DFT results

Compound & Symmetry & Functional & Mean atomic volume [Å3/atom] & lab value \\
\hline
tetragonal CKO & #139 & HSE06 & 16.7 & - \\
tetragonal Pd4RuSc5 & #123 & r²SCAN & 17.5 & - \\
rhombohedral ordered Ag3In0.5Al0.5 & #148 & r²SCAN & 18.2 & - \\
rhombohedral AlCl6Sc & #146 & PET-OMat-S+D3(BJ) (machine-learned potential) & 24.0 & - \\
rhombohedral Ni6Pt & #166 & EAM (force field) & 11.4 & - \\
orthorhombic Ca2Ga2O5 & #46 & r²SCAN & 12.2 & - \\
orthorhombic AsGa2InN2 & #44 & PET-OMat-S (machine-learned potential) & 16.6 & - \\
monoclinic Ge2Si4V3 & #5 & r²SCAN & 13.1 & - \\
TaTi2Mo5 & P42/mmc & r²SCAN & 15.9 & - \\
cubic NiO6Sr2U & #225 & HISS & 13.5 & - \\
trigonal Li3Na3NiO6Zn2 & #157 & MACE-MPA-0 (machine-learned potential) & 11.2 & - \\
perovskite strontium tin oxide & #62 & MACE-MPA-0 (machine-learned potential) & 13.7 & volume 13.07 Å³/atom (diffraction) \\
monoclinic HfSe4Sn & #11 & HSE06+D3 & 26.3 & - \\
Rh2PdZn3 & P4/mmm & PBEsol & 13.3 & - \\
tetragonal CuNi4Pt4 & #139 & SevenNet-l3i5 (machine-learned potential) & 13.4 & - \\
tetragonal CuTiW & #129 & r²SCAN & 14.6 & - \\